First-principles data

* Ge19 Rh30 Sc6 (space group Pm): r²SCAN formation energy per atom -0.7 eV atom⁻¹
* Hg3 Li1 (space group P6₃/mmc): GGA-PBEsol clean-limit coherence length 554 nm, λ_ep⟨(ħω)²⟩ 65 meV², Fermi-surface variation of the superconducting energy gap Δ 32 %, London penetration depth λ_L in the clean limit 37 nm, ω_ln 5.5 meV
* La2NiAuSn2 (space group P3m1): r²SCAN net magnetization 0.0 Bohr magnetons per atom
* sodium metatantalate (NaTaO₃) (space group R3m): r2SCAN+rVV10 crystal density 6.84 g/cm^3, energy above the convex hull of competing phases 29 meV/atom, cohesive energy E_c 6.51 eV atom⁻¹; vs experiment: NaTaO3 (perovskite type, Pnma): density = 7.119 g/cm³ (X-ray cell volume)
* O6 Sc2 W1 (space group P2₁2₁2₁): a learned potential, harmonic, on a structure that the potential relaxed and DFT didn't lowest Γ-point optical phonon frequency from a machine-learned potential (negative if imaginary) 58 cm⁻¹, highest zone-centre mode wavenumber from an ML force field neglecting LO/TO splitting 858 cm⁻¹, lowest cell-doubling zone-boundary phonon frequency (MLIP, imaginary modes shown as negative) 50 cm⁻¹, frequency of the most unstable phonon mode with a machine-learned interatomic potential (negative, or 0 if all modes are stable) 0 cm⁻¹, upper limit of the phonon spectrum predicted by an ML potential 858 cm⁻¹, ⟨ω_ph⟩ (ML potential) 391 cm⁻¹
* Fe1 O4 Rh1 Sr2 (space group I4/mmm): r²SCAN maximum on-site magnetic moment 3.41 Bohr magnetons, saturation magnetic polarisation J_s 0.54 T, magnitude of the spin polarisation of the Fermi-level density of states 90 %, min(E_non-FM) − E_FM 18 meV per magnetic atom
* lanthanum scandium oxide (LaScO₃) (space group R3c): HSE calculated bandgap energy 5.9 eV; vs experiment: LaScO3 (Pnma): band gap = 6.0 eV (onset of optical conductivity)
* F6 Li1 Na1 Ra2 (space group Fm3̄m): r2SCAN+rVV10 lowest Γ-point optical vibrational wavenumber 66 cm⁻¹, highest Γ-point phonon frequency including LO–TO splitting 482 cm⁻¹, mean polar phonon frequency 122 cm⁻¹
* Co1 Ge1 Tc6 (space group P6̄m2): r²SCAN formation energy per atom 0.0 eV atom⁻¹
* Ba3 Bi4 Na1 O12 (space group Im3̄m): r2SCAN, from the optical spectrum free-carrier plasma energy 3.94 eV
* pyrite-type MgSe2 (space group Pa-3): r2SCAN+rVV10 lowest Γ-point optical vibrational wavenumber 81 cm⁻¹, highest Γ-point phonon frequency including LO–TO splitting 302 cm⁻¹
* RbInSb2Te4 (space group R-3m): r2SCAN+rVV10 atomic volume 34 Å^3/atom